With DFT-r2SCAN, we obtain for ZnCo2Y6 (Immm, #71) a B0 of 53 GPa.
With DFT-r2SCAN, we obtain for a neutral N vacancy defect in ReTi15Mg4N20 (P2/m, #10) (N-rich limit) a formation energy of 0.51 eV.
With DFT-r2SCAN, we obtain for VCo2Ge(110) (Fm-3m, #225) (slab: large) an E_ads(N) from r2SCAN of -2.07 eV, an E_ads(O) from r2SCAN of -1.74 eV and an E_ads(N) − E_ads(O) (r2SCAN) of -0.33 eV.
With DFT-r2SCAN, we obtain for Sc8C5(20-1) (C2/m, #12) a surface energy γ of 1.23 J/m2.
With DFT-HSE06, we obtain for Mo3Hg2I8 (P-1, #2) a calculated E_gap of 2.34 eV.
With r²SCAN+rVV10, we obtain for CoTe3 (Im-3) an atomic volume of 26.1 A^3/atom.
Calculations on MoLu2O6 (C2/c, #15) with DD-r²SCANH with spin-orbit coupling yield an excess of the smallest direct bandgap over the fundamental bandgap at the DD-r2SCANH level of 0.00 eV.
With DFT-HSE06, we obtain for CaCdBe2F8 (I-4m2) a calculated E_gap of 8.31 eV.
With DFT-r2SCAN, we obtain for Sr4V3O10 (I4/mmm) (remark: the magnetic order is undecided) a largest atomic magnetic moment of 0.86 μB and a magnitude of the spin polarization at the Fermi level of 98 %.
With learned potential, on a structure that it relaxed and DFT didn't, we obtain for the (01-12) surface of Ba8Ni3Ta4O24 (R-3m) (slab: large) an E_ads of OH (MLIP energy and geometry, no DFT relaxation) of 0.92 eV.
Calculations on Sc4Pt3PdO14 (R-3m, #166) with DFT-PBEsol yield a magnetic moment per atom of 0.00 μ_B/atom.
With r²SCAN+D4, we obtain for SbTe2(01-15) (R-3m, #166) a surface energy γ of 0.24 J/m2.
Experiment gives Bi2O3 (alpha, monoclinic, P21/c) a bulk modulus of 85.4 GPa (powder, 300 K, high-pressure synchrotron XRD). Calculations on Bi2O3 (Pa-3, #205) with r²SCAN+rVV10 yield a B0 of 48 GPa.
Calculations on HfTaC (Pnma) with DFT-r2SCAN yield a ΔHf of -0.68 eV/atom.
Calculations on InGaO3 (Pna21) with DFT-HSE06 yield a HSE06 minimum same-k energy spacing from the lowest conduction band to the next near the conduction band minimum (up to 5 eV) of 2.47 eV.
Calculations on GaGeTe (R-3m) with r²SCAN+rVV10 yield a calculated direct gap Eg^dir of 0.53 eV.